formula & space group & theory & cell volume per atom [Å3/atom] & experiment \\
\hline
Ga3PAsSb & P3m1 & DFT-PBE & 24.7 & - \\
φ-In2Ag & - & PET-MAD-S 1.6 (machine-learned potential) & 22.5 & volume = 22.17 Å³/atom (diffraction) \\
BaMgC2O6 & R-3m & MACE-MPA-0 (machine-learned potential) & 12.8 & volume = 12.21 Å³/atom (diffraction) \\
In6SbAs2P3 & P31m & GFN1-xTB (tight binding) & 28.1 & - \\